When GeC (space group P6$_3$/mmc) is calculated with HSE06, the calculated direct gap E$_g$,dir is 1.961 eV.
We ran LDA on ordered Hg$_{0.5}$Zn$_{0.5}$S (space group P6$_3$mc) and found that its electron effective mass is 0.07 m_e.
We ran GGA-PBE on Hf$_2$ZrS$_6$ (space group P$\bar{3}$m1) and found that its calculated direct gap E$_g$,dir is 1.563 eV.
We ran PET-MAD-S 1.6 (machine-learned potential) on MgCdSnGeO$_6$ (space group R3) (uniaxial strain ε = +1% along [1$\bar{1}$00]) and found that its E(ε) − E(0) is 0.838 meV/atom and its stress along the uniaxial loading direction (positive for tension) is 2.526 GPa.
When CdS (F-43m) is measured, the highest zone-centre phonon is 246 cm⁻¹ (film, 4.1 nm, 100 K, in situ resonant Raman). When CdS (space group F$\bar{4}$3m) (fixed CdSe cell) is calculated with PET-OMat-S+D3(BJ) (machine-learned potential) (remark: without LO-TO splitting), the ω$_{max}$(Γ) is 178 cm⁻¹.
We ran rSCAN on an ultrathin sheet of WMoSeS$_2$Te (uniaxial ε = -0.8% along the shortest lattice translation) and found that its calculated direct gap E$_g$,dir is 1.788 eV.
We ran LDA on an ultrathin sheet of Bi$_2$Te$_2$Se (-0.75% in-plane biaxial strain) and found that its directionally averaged hole effective mass (harmonic mean) is 0.287 m_e, its E(ε) − E(0) is 1.120 meV/atom and its mean in-plane stress (σ$_{xx}$ + σ$_{yy}$)/2 (negative in compression) is -0.622 N/m.
When alpha-Al2O3 (space group R-3c) (-3.6% biaxial strain in the (0001) plane) is calculated with LAK, the directionally averaged hole effective mass (harmonic mean) is 1.191 m_e.
When CuZr (space group Pm$\bar{3}$m) is calculated with GGA-PBE, the average DOS within approximately ±0.2 eV of the Fermi level is 1.364 states/eV per atom and the average electron speed at the Fermi level is 2.973 10⁵ m/s.
We ran GGA-PBEsol on CrNb$_3$S$_6$ (space group P6$_3$22) (ferromagnetic) (remark: doubtful: the cell isn't fully relaxed) and found that its formation energy from the elements is -1.17 eV atom⁻¹.
When unstrained Cs2SiF6 (Fm-3m) is measured, the volume is 19.52 Å³/atom (diffraction). We ran PET-MAD-S 1.6 (machine-learned potential) on Cs2SiF6 (space group Fm-3m) (-2% uniaxial strain along [111]) and found that its mean atomic volume is 19.3 Å3/atom.
We ran PBE+U on Eu2Au5C4 (space group Fmmm) and found that its largest on-site spin moment is 6.750 μ_B.
We ran HSE06 on AlB$_3$Sb$_2$P$_2$ (space group Pmm2) and found that its calculated band gap is 0.00 eV.
We ran LDA on AgCuAl2 (space group P4mm) and found that its average DOS within approximately ±0.2 eV of the Fermi level is 0.371 states/eV per atom.
When MnFe2Pd4Ni5 (space group Pmm2) is calculated with r²SCAN, the magnetic moment is 1.27 μB per atom.
We ran GGA-PBEsol on NiAs-type TiTe and found that its average DOS within approximately ±0.2 eV of the Fermi level is 0.623 states/eV per atom.